Calculated properties

1. (010)-oriented ordered Bi2Se0.5Te2.5 surface (C2/m), 4.3 Å film: DFT-LDA electron affinity 4.75 eV
2. TaNb2MoCo8 (Cm), neutral Co vacancy (V(Co)) (site 3 of 4), 36-atom cell, from the pure elements: SevenNet-l3i5 (machine-learned potential) defect formation energy 1.25 eV
3. (100)-oriented LaBi3 surface (I4/mmm), 4.7 Å film: r2SCAN meta-GGA work function 3.74 eV
4. (010)-oriented Co2Hf3Ge4 surface (C2/m), 7.9 Å film: r2SCAN meta-GGA net moment 0.22 μB per atom
5. Ba2SrMg (P4mm): DFT-LDA (remark: doubtful: it includes the strain energy of another functional's geometry) energy of formation 0.12 eV per atom
6. rosiaite-type MnSb2O6: LDA+U largest spin moment on one atom 4.674 μB [experiment: MnSb2O6 (P321): ordered moment 4.6 μB (for Mn, at 2.6 K, by neutron diffraction, on a powder)]
7. ilmenite-type ZnGeO3 (R-3), Sc substitutional on Zn (Sc(Zn)), 1 in 8: r2SCAN meta-GGA substitution energy -3.07 eV
8. Ti2TaNb3Mn6 (I4mm): GAM theoretical band gap 0.00 eV
9. (010)-oriented Cd2ZnSeTe2 surface (Cm), 4.4 Å film: HSE03 theoretical band gap 2.71 eV
10. La2Fe2Al2C (C2/m): GGA-PBEsol lowest optical phonon at the zone centre (negative if imaginary) 102.4 cm⁻¹
11. ScZrRuIr (F-43m), Hf substitutional on Sc (Hf(Sc)), 1 in 8: GGA-PBEsol substitution energy 0.16 eV
12. (0001)-oriented MgGa2 surface (P63/mmc), 10.2 Å film: mBEEF (remark: doubtful: it includes the strain energy of another functional's geometry) surface energy 1.39 J/m²